Task: estimate the DFT-PBEsol result for zinc-blende AlAs in F-43m (-4.5% biaxial strain in the (001) plane).
Answer: mean atomic volume 22 A^3/atom
Measurements on unstrained AlAs (F-43m) find a volume of 22.67 Å³/atom (diffraction).

Q: What does PET-MAD-S 1.6 (machine-learned potential) give for Sc2Nb2CN3 in R-3m (-2% biaxial strain in the (0001) plane)?
A: The mean atomic volume is 11 A^3/atom.

Q: What does PET-OMat-S (machine-learned potential) give for trigonal CdZnS2 in P3m1, #156 ((0001) plane strained biaxially by +1%)?
A: The mean atomic volume is 23 A^3/atom.

Task: estimate the optB88-vdW result for monoclinic CoCu2Ni in Cm, #8.
Answer: mean atomic volume 11 A^3/atom

Q: What does DFT-PBE give for rhombohedral ScGaO3 in R32, #155 ((0001) plane strained biaxially by +2%)?
A: The mean atomic volume is 11 A^3/atom.

Q: What does SevenNet-0 (machine-learned potential) give for orthorhombic Hf3SiO8 in Immm, #71 (Imm2-ordered)?
A: The mean atomic volume is 12 A^3/atom.

Q: What does DFT-r2SCAN give for MgMn6Sn6 in P6/mmm (spins alternating (0001) planes)?
A: The mean atomic volume is 19 A^3/atom.

Q: What does DFT-r2SCAN give for Ti2BiAlO6 in P4/mmm?
A: The mean atomic volume is 12 A^3/atom.

Task: estimate the DFT-PBEsol result for trigonal CsKI2 in P-3m1, #164.
Answer: mean atomic volume 50 A^3/atom

Task: estimate the DFT-r2SCAN result for B1 ScS ((111) plane strained biaxially by +3%).
Answer: mean atomic volume 18 A^3/atom
As measured, unstrained ScS (Fm-3m) has a volume of 17.23 Å³/atom (diffraction).

Task: estimate the DFT-PBE result for monoclinic Cu2H2OS in Pm, #6 ((001) plane strained biaxially by -0.8%).
Answer: mean atomic volume 12 A^3/atom

Task: estimate the PET-MAD-S 1.6 (machine-learned potential) result for hexagonal MgZnSe2 in P63mc, #186.
Answer: mean atomic volume 25 A^3/atom